Computed values

hexagonal WN in P-6m2, #187 by DFT (PBEsol) -> bulk modulus 409 GPa; vs measured: bulk modulus 383 GPa